First-principles data

* Ge3Hf3N8 [P-6, no. 174]: HSE06@PBE theoretical band-gap energy 2.73 eV
* Ga3Li [Pm-3m, no. 221], -2.4% biaxial strain in the (111) plane, other dimensions held: GGA-PBE average nearest-neighbor distance ⟨d_NN⟩ 2.817 Å, min. Li–1NN distance 2.817 Å, d_max from Li to its first coordination shell 2.864 Å
* Pt4GeSi3 [Pm, no. 6], -3.6% biaxial strain in the (100) plane: LDA DOS near E_F (about ±0.2 eV) 0.275 states/eV per atom, E(ε) − E(0) 33.09 meV per atom, half-trace of the in-plane stress tensor (compression negative) -9.329 GPa
* SrAuAs [P63/mmc], +3% biaxial strain in the (10-10) plane, other dimensions held: GGA-PBE average nearest-neighbor distance ⟨d_NN⟩ 2.896 Å, min. Sr–1NN distance 3.410 Å, d_max from Sr to its first coordination shell 3.478 Å
* MnFe2Co [Cmmm, no. 65], +1.5% biaxial strain in the (100) plane: rVV10 theoretical band-gap energy 0.00 eV
* Sn5Ge5Si6 [Cm, no. 8], +2.25% biaxial strain in the (001) plane: GGA-PBEsol E(ε) − E(0) 8.395 meV per atom, half-trace of the in-plane stress tensor (compression negative) 2.356 GPa
* Cu2NiSn [Cmcm, no. 63]: GGA-PBEsol average volume per atom 13.5 A^3/atom; vs experiment: Cu2NiSn (Fm-3m): volume = 13.26 Å³/atom (diffraction)
* GaAlO3 [R3c, no. 161]: GGA-PBE ΔH_f -2.37 eV atom⁻¹
* Sc2InGaO6 [P-6m2, no. 187]: r²SCAN theoretical band-gap energy 2.96 eV
* gamma-InSe [R3m], +0.75% uniaxial strain along [11-20]: PBE+D3(BJ) lowest ω_opt(Γ) (< 0 if imaginary) 38.21 cm^-1
* TiMoRe2 [Fm-3m], -3% biaxial strain in the (110) plane: GGA-PBE average volume per atom 14.7 A^3/atom
* half-Heusler LuNiBi [F-43m], -1% biaxial strain in the (001) plane: GGA-PBE average volume per atom 21.7 A^3/atom
* AuPbO2 [P63/mmc, no. 194]: TPSS DOS near E_F (about ±0.2 eV) 0.358 states/eV per atom
* Hg5SeTe4 [Cm, no. 8], +1% biaxial strain in the (001) plane, other dimensions held: GGA-PBEsol E(ε) − E(0) 1.928 meV per atom, half-trace of the in-plane stress tensor (compression negative) 0.919 GPa
* W2IrPt [Pmm2, no. 25], -0.75% biaxial strain in the (100) plane: r²SCAN d_max from Pt to its first coordination shell 2.807 Å, ε_zz (z normal to the (100) plane) 0.511 %
* Zn2Sn3O8 [C2/m], at 4.5 GPa: GGA-PBEsol average volume per atom 12.0 A^3/atom